Computed values

We ran rSCAN on the (110) surface of ZrNbCN (#123) (4.6 Å film) and found that its density of states within about 0.2 eV of the Fermi level is 0.403 states/eV per atom. We ran DFT-r2SCAN on the (11-20) surface of anti-CdCl2-type Cs2O (R-3m) (10.3 Å film) and found that its theoretical smallest direct gap is 1.145 eV. As measured, bulk Cs2O (R-3m) has a smallest direct gap of 2.2 eV (powder, 4.2 K, optical absorption). When the (010) surface of ordered In0.5Ga0.5As (#8) (4.2 Å film) is calculated with DFT-PBE, the surface energy is 0.38 J/m2. When Ru2B3 (#194) is calculated with DFT-PBE (remark: doubtful: it includes the strain energy of another functional's geometry), the formation energy is -0.32 eV/atom. When Mo3InSe3 (#176) is calculated with DFT-PBEsol, the volume is 21.2 Å³/atom. When the (11-20) surface of TiCrC2 (#166) (7.3 Å film) is calculated with RPBE, the work function is 4.00 eV. When CuPt-ordered Ga2AsSb (R3m) is calculated with DFT-PBEsol, the formation energy is -0.19 eV/atom. We ran r2SCAN+D3(BJ) on Se-site As (site 1 of 2) in HfSeS (#164) (1 in 16) and found that its lattice constant a is 3.682 Å, its lattice constant c is 24.22 Å, its mean distance from the doped site to its 3 nearest neighbours is 2.655 Å and its change in volume per atom is -0.355 %. We ran DFT-PBEsol on NaBiSn2O6 (R3) (remark: doubtful) and found that its theoretical band gap is 2.01 eV. When a neutral H interstitial in CuPt (P4/mmm) (24-atom cell) is calculated with DFT-PBE, the largest shift of a host atom is 0.139 Å. When RuFe2Ni (#123) is calculated with DFT-r2SCAN, the net magnetic moment is 2.08 μB/atom. When the (001) surface of Na2LiNi3O6 (#2) (6.2 Å film) is calculated with DFT-PBE (remark: doubtful: it includes the strain energy of another functional's geometry), the surface energy is 0.44 J/m2. When the (110) surface of ordered Zn0.5Cd0.5O (#123) (9.0 Å film) is calculated with r2SCAN+D4, the ionization energy is 4.65 eV. When a neutral Li monovacancy in LiAuS (#70) (24-atom cell, from the pure elements) is calculated with DFT-PBE, the formation energy is 2.65 eV. We ran DFT-PBE on ordered ZnSe0.4Te0.6 (#160) and found that its lattice constant a is 4.252 Å, its lattice constant c is 51.96 Å, its density is 5.313 g/cm³, its mean distance to the nearest neighbour is 2.569 Å and its shortest distance between two atoms is 2.483 Å. When a neutral Mg vacancy in MgAl2 (P-3m1) (27-atom cell) is calculated with DFT-r2SCAN, the density of states within about 0.4 eV of the Fermi level is 0.361 states/eV per atom. We ran HSE06@PBE on the (10-10) surface of wurtzite AlN (P63mc) (13.5 Å film) and found that its ionization energy is 6.56 eV. When AlN (P63mc) is measured, the ionisation energy is 9.5 eV (air-exposed epitaxial film, unchanged after sputter and anneal, synchrotron ARUPS). We ran DFT-PBEsol on the (11-20) surface of HfMoN2 (P-6m2) (4.4 Å film) and found that its density of states within about 0.2 eV of the Fermi level is 0.681 states/eV per atom. We ran MACE-MPA-0 (machine-learned potential) on the (10-10) surface of Ta2VC3 (#164) (5.4 Å film) and found that its surface energy is 2.75 J/m2. We ran DFT-PBEsol on the (11-20) surface of InGaZnO4 (IGZO) (#160) (8.3 Å film) and found that its ionization energy is 6.12 eV. We ran optB88-vdW on the (010) surface of La2YScO6 (#8) (3.7 Å film) and found that its theoretical band gap is 3.50 eV. We ran Tersoff (force field) on orthorhombic tridymite (silica) (#20) and found that its volume is 15.7 Å³/atom. In the lab, SiO2 (C2221) shows a volume of 15.08 Å³/atom (diffraction). We ran PBE+D3(BJ) on BiBr3 (C2/m) and found that its bulk modulus is 11 GPa. When a sheet of Hf3Se5S (P31m) (1 layer) is calculated with DFT (LDA), the electron affinity is 5.25 eV. When ordered AlW0.5Mo1.5 (#10) is calculated with SevenNet-0 (machine-learned potential), the volume is 15.8 Å³/atom. When double perovskite Na2LiAlH6 is calculated with DFT-r2SCAN, the lattice constant a is 7.264 Å. As measured, Na2LiAlH6 (Fm-3m) has a = 7.385 Å (cubic perovskite). We ran WC on Li-site Zn in LiCl (lithium chloride) (#166) (under +1% of biaxial strain in the (111) plane, 1 in 16) (remark: doubtful: it includes the strain energy of another functional's geometry) and found that its substitution energy is 4.22 eV. When defect chalcopyrite CdAl2Te4 is calculated with PET-OMat-S+D3(BJ) (machine-learned potential), the formation energy is -0.40 eV/atom. We ran MS2 on the (110) surface of Cs2GeF6 (Fm-3m) (13.0 Å film) and found that its theoretical smallest direct gap is 6.329 eV. When a neutral In monovacancy (site 1 of 4) in ordered InSe0.75S0.25 (#156) (32-atom cell) is calculated with PBE+D3(BJ), the mean outward shift of the defect site's first shell of neighbours is -0.763 Å and the largest shift of a host atom is 1.362 Å. We ran DFT-PBEsol on ordered HgTe0.25Se0.75 (#215) (remark: doubtful) and found that its formation energy is -0.21 eV/atom. We ran revPBE+D3(BJ) on Ge2SnSiO8 (#1) and found that its mean electron effective mass is 0.60 m_e.